β-gallium(II) sulfide, (0001) biaxial strain, ε = -1.5% by LDA => volume 20 Å³/atom [measured: unstrained GaS (P63/mmc): volume 21.57 Å³/atom (diffraction)]
B2 La1 O6 Sc1 (R-3), under uniaxial strain of +0.75% in the [11-20] direction by r2SCAN => volume 12 Å³/atom
AuScSSe (P3m1) by LDA => volume 23 Å³/atom
Pb3 S2 Se1 (P-3m1) by PET-OMAD-S (machine-learned potential) => volume 27 Å³/atom
Al1 Hf2 O8 V1 (I-4), (001) biaxial strain, ε = +1.2% by PBE => volume 11 Å³/atom
C5 Si3 Ti2 (P3m1) by MACE-MPA-0 (machine-learned potential) => volume 12 Å³/atom
Cl3 Ge1 I3 In1 Tl1 (R3m), (0001) biaxial strain, ε = -3% by LDA => volume 29 Å³/atom
SrZn2Sb2 (P-4m2) by MACE-MPA-0 (machine-learned potential) => volume 28 Å³/atom [measured: SrZn2Sb2 (P-3m1): volume 27.06 Å³/atom (diffraction)]
Mo1 Se1 Te1 (R3m) by MACE-MPA-0+D3(BJ) (machine-learned potential) => volume 22 Å³/atom
BAs (boron arsenide) (P63/mmc), (0001) biaxial strain, ε = -3% by LDA => volume 16 Å³/atom [measured: unstrained BAs (F-43m): volume 13.63 Å³/atom (diffraction)]
O4 Ta1 W1 (Pmn21), at 12 GPa by PBE => volume 11 Å³/atom
Mg1 O4 Si1 Zn1 (C2/m), under uniaxial strain of -3% in the [010] direction by r2SCAN => volume 10 Å³/atom